Within PET-MAD-S 1.6 (machine-learned potential), ZrMoN2 (P-6m2, hexagonal) (remark: without LO-TO splitting) is found to have an ω_max(Γ) of 527 cm-1.

Within MS2, SrPt2As2 (P4/nmm, tetragonal) (remark: doubtful: it includes the strain energy of another functional's geometry) is found to have an enthalpy of formation of -0.77 eV atom⁻¹.

Ru4CSi3 (R3) was studied in MACE-MPA-0 (machine-learned potential), where its atomic volume equals 12.7 A^3/atom.

Bi3TiAl2O9 (P4/mmm, tetragonal) was studied in SevenNet-l3i5 (machine-learned potential) (remark: without LO-TO splitting), where its ω_max(Γ) equals 697 cm-1.

As measured, CaCO3 (Ama2) has a = 8.491, b = 6.391, c = 4.503 Å (diffraction, on the paper's own axes). As measured, CaCO3 (calcite, R-3c) has a density of 2.71 g/cm³ (at STP). vaterite CaCO3 (Ama2 model) was studied in PBE, where its cell parameter a equals 8.527 Å, its b-axis lattice constant equals 6.547 Å, its cell length c equals 4.602 Å, its density ρ equals 2.587 g/cm^3, its mean distance to the closest neighbouring atom equals 1.512 Å and its shortest O–neighbor distance in the first coordination shell equals 1.295 Å.

Within PBE, WNbIr2O8 (Pmmm) is found to have a density ρ of 9.550 g/cm^3, a mean distance to the closest neighbouring atom of 2.004 Å, a cell parameter a of 3.096 Å, a b-axis lattice constant of 6.600 Å, a cell length c of 6.715 Å and an average distance from the Nb site to its 6 nearest neighbors of 2.019 Å.

Within PW91, SiO2 (Pna21, orthorhombic) (remark: doubtful) is found to have a harmonic average of the effective mass of holes over crystal directions of 2.232 mₑ.

Within HSEsol, Ca3NBi (Pm-3m, cubic) (on the lattice of Sr3NBi) is found to have a calculated band-gap energy of 0.63 eV.

Within PBE, LaLuO3 (C2/m, monoclinic) (-0.75% uniaxial strain along [010]) is found to have a maximum distance from Lu to its first-shell neighbors of 2.252 Å and an average transverse strain of 0.264 %.

ordered Hf0.5Zr0.5NbO4 (Cm, monoclinic) was studied in PBE, where its density ρ equals 5.822 g/cm^3, its mean distance to the closest neighbouring atom equals 2.054 Å, its cell parameter a equals 11.11 Å, its b-axis lattice constant equals 4.003 Å, its cell length c equals 8.023 Å and its ∠(a, c) of the conventional cell equals 111.1 deg.

Within MACE-MPA-0 (machine-learned potential), CsAlSe2 (Fd-3m) is found to have a GH of 3.90 GPa, a Hill-averaged Young's modulus of 11.17 GPa, an elastic stiffness constant C11 of 28.39 GPa, an elastic stiffness constant C12 of 27.90 GPa, an elastic stiffness constant C44 of 11.84 GPa and a νH of 0.434.

As measured, unstrained La2IrIn8 (P4/mmm) has a volume of 24.79 Å³/atom (293 K, diffraction). Within r²SCAN, La2IrIn8 (P4/mmm, tetragonal) (+3.6% biaxial strain in the (001) plane) is found to have an atomic volume of 26.4 A^3/atom.

Within r²SCAN, Ag2InSn (P-6m2, hexagonal) (+1.5% uniaxial strain along [0001]) is found to have a D(E) averaged from about 0.2 eV below to about 0.2 eV above EF of 0.375 states/eV per atom.

Sn2CGe (P3m1, trigonal) (+1% uniaxial strain along [0001]) was studied in PBE, where its calculated band-gap energy equals 0.00 eV.

Within GW (G0W0 from PBE), TiSiS4 (P-4m2) is found to have a calculated Eg (direct) of 2.601 eV.

Sn2Ge5Pb (P3m1, trigonal) was studied in MS2, where its atomic volume equals 27.7 A^3/atom.

In the lab, unstrained ZrO2 (tetragonal, P42/nmc) shows a highest zone-centre phonon of 648 cm⁻¹ (powder, Raman spectroscopy). Within rigid-ion Morse (force field), ZrO2 (P42/nmc, tetragonal) (-3.6% biaxial strain in the (001) plane) (remark: doubtful; without LO-TO splitting) is found to have an ω_max(Γ) of 825 cm-1.

Within PBE, Pb4HgS4Se (Cm, monoclinic) is found to have an enthalpy of formation of -0.55 eV atom⁻¹.

Within PBE, LaPb3 (Pm-3m) (on the lattice of LaSn3) is found to have a bulk elastic modulus of 72 GPa.

Within rev-vdW-DF2, ordered SnS1.5Se0.5 (P3m1, trigonal) is found to have a harmonic average of the effective mass of holes over crystal directions of 0.544 mₑ.

Within PBEsol+D3(BJ), Zn2GaAl3O8 (Cm) (+1.5% biaxial strain in the (001) plane, other dimensions held) is found to have an average electron effective mass of 0.27 mₑ.

ordered KCl0.5Br0.5 (R-3m, rhombohedral) was studied in PET-OMat-S (machine-learned potential) (remark: without LO-TO splitting), where its ω_max(Γ) equals 139 cm-1.

Ca2YFe3O8 (P4/mmm, tetragonal) was studied in PBE+U, where its magnetization M equals 0.00 Bohr magnetons per atom.

ordered Ge0.25Si0.75O2 (C2, monoclinic) (+0.8% uniaxial strain along [010]) was studied in rigid-ion Morse (force field), where its E_strained − E_unstrained equals 0.114 meV per atom and its uniaxial stress (+ tensile, − compressive) equals 0.312 GPa.

ordered NiS0.5Se0.5 (R-3m, rhombohedral) was studied in revPBE, where its D(E) averaged from about 0.4 eV below to about 0.4 eV above EF equals 0.748 states/eV per atom.

Within LAK, ZrVPt2Si2 (Pmn21, orthorhombic) (spins alternating (001) planes) is found to have a calculated band-gap energy of 0.00 eV.

NbMoTe4 (P-6m2, hexagonal) (+3.6% biaxial strain in the (0001) plane) was studied in rev-vdW-DF2, where its cell parameter a equals 3.733 Å, its cell length c equals 13.56 Å, its density ρ equals 7.095 g/cm^3, its mean distance to the closest neighbouring atom equals 2.794 Å, its shortest Nb–neighbor distance in the first coordination shell equals 2.815 Å and its maximum distance from Nb to its first-shell neighbors equals 2.815 Å.

Within PET-OMat-S (machine-learned potential), In2GaBSb4 (Pm, monoclinic) is found to have a lowest zone-centre optic mode frequency (negative when imaginary) of 35.37 cm-1.

Within PBE, Sb (R-3m, rhombohedral) (started as P21/m) (remark: doubtful: it includes the strain energy of another functional's geometry) is found to have a total-energy difference E − E_R-3m of 51.37 meV per atom.

NbMoSe3S (P3m1, trigonal) (+3% biaxial strain in the (0001) plane) was studied in PBE+D3(BJ), where its cell parameter a equals 3.422 Å, its cell length c equals 12.28 Å, its density ρ equals 6.104 g/cm^3, its mean distance to the closest neighbouring atom equals 2.539 Å, its shortest S–neighbor distance in the first coordination shell equals 2.475 Å and its maximum distance from S to its first-shell neighbors equals 2.475 Å.

Within PBEsol, BaPbSn2O6 (P4/mmm, tetragonal) (+1.6% uniaxial strain along [110]) is found to have an E_strained − E_unstrained of 2.365 meV per atom and a uniaxial stress (+ tensile, − compressive) of 3.561 GPa.

Within revPBE, a sheet of ordered BiAsSe0.5S1.5Te (remark: doubtful) is found to have a VBM depth below vacuum of 5.66 eV.